DFT results

When CdHg2S2Se (space group R3m) (-2.25% biaxial strain in the (0001) plane) is calculated with HSE12s, the theoretical lowest direct bandgap is 0.717 eV.

When Mg2Cd4Se4TeS (space group Cm) is calculated with M06-SX, the theoretical lowest direct bandgap is 2.102 eV and the hole conductivity effective mass (directional harmonic mean) is 0.382 m_e.

We ran r2SCAN0 on GeAs4STe6 (space group P-3m1) (+1.5% biaxial strain in the (0001) plane) and found that its theoretical lowest direct bandgap is 1.148 eV.

When ordered SrTe0.75S0.25 (space group Pm-3m) (+2% uniaxial strain along [001]) is calculated with GW (G0W0@PBE), the theoretical lowest direct bandgap is 2.882 eV.

When Ga2Si2O7 (space group C2/m) (-3.6% uniaxial strain along [001]) is calculated with RS-DDH, the theoretical lowest direct bandgap is 6.736 eV.

When Al2B6N5P3 (space group P3m1) (+2% uniaxial strain along [1-100], other dimensions held) is calculated with r2SCAN0, the theoretical lowest direct bandgap is 2.532 eV and the median of the optical transition energies is 9.259 eV.

We ran SCAN0 on Ag2Bi2ZrO4Se2 (space group I4/mmm) and found that its theoretical lowest direct bandgap is 2.847 eV.

When the barium tin titanium oxide Ba2SnTiO6 (space group Fm-3m) is calculated with DFT-PBEsol, the theoretical lowest direct bandgap is 3.066 eV.

We ran DFT (LDA) on the magnesium tungsten nitride Mg3WN4 (space group C2/m) and found that its theoretical lowest direct bandgap is 2.591 eV.

We ran DFT (r2SCAN) on indium β-alumina (InAl11O17) (+2% biaxial strain in the (10-10) plane, other dimensions held) and found that its theoretical lowest direct bandgap is 4.119 eV.

When rubidium chloride (space group Fm-3m) (on the lattice of KCl) is calculated with GW (G0W0@PBE), the theoretical lowest direct bandgap is 8.227 eV. When unstrained RbCl (Fm-3m) is measured, the band gap is 8.5 eV.

When C10H12N2 (space group P21/c) is calculated with GW (G0W0@r2SCAN), the theoretical lowest direct bandgap is 6.520 eV.

We ran DFT (LDA) on α-tungstic oxide (space group P4/nmm) (+6.75% shear strain between [100] and [001]) and found that its theoretical lowest direct bandgap is 0.378 eV. Measurements on unstrained WO3 (P21/c) find a smallest direct gap of 3.5 eV (direct optical gap, photoelectrochemical).

When SrBi2S4 (space group R-3m) is calculated with HSE06+D3(BJ), the theoretical lowest direct bandgap is 1.782 eV.

When W2S2SeTe (space group P3m1) is calculated with rev-vdW-DF2, the theoretical lowest direct bandgap is 1.317 eV.

We ran HSE06+D3(BJ) on BiSe2 (space group P-1) (at 2 GPa) and found that its theoretical lowest direct bandgap is 0.818 eV.

When MgScNO (space group Pbcm) is calculated with DSH, the theoretical lowest direct bandgap is 3.680 eV.

We ran SCAN0 on the barium nickel chloride BaNiCl6 (space group R-3m) and found that its theoretical lowest direct bandgap is 1.976 eV.

When yttrium heptatantalate (space group P-6c2) is calculated with DFT (r2SCAN), the theoretical lowest direct bandgap is 3.798 eV.

We ran DFT (LDA) on ordered Zr0.25Ti0.75O2 (space group Pm) and found that its theoretical lowest direct bandgap is 2.626 eV.

When C31H19N3 (space group Cc) (at 1.5 GPa) is calculated with HSE06+D3(BJ), the theoretical lowest direct bandgap is 2.983 eV and the hole conductivity effective mass (directional harmonic mean) is 2.484 m_e.

When 21R-silicon carbide (space group R3m) (+6.75% shear strain between [1-100] and [0001]) is calculated with GFN1-xTB (tight binding), the theoretical lowest direct bandgap is 2.772 eV. In the lab, unstrained SiC (3C, F-43m) shows a smallest direct gap of 6.0 eV (298 K).

We ran MN15 on Ag2GeS3 (space group Cc) (-3% biaxial strain in the (001) plane) and found that its theoretical lowest direct bandgap is 3.066 eV. In the lab, unstrained Ag2GeS3 (Cmc21) shows a smallest direct gap of 2.13 eV (powder, UV-vis diffuse reflectance).

When In3Ga3PAs5 (space group R3) (+1% uniaxial strain along [0001]) is calculated with r2SCAN0, the theoretical lowest direct bandgap is 1.357 eV.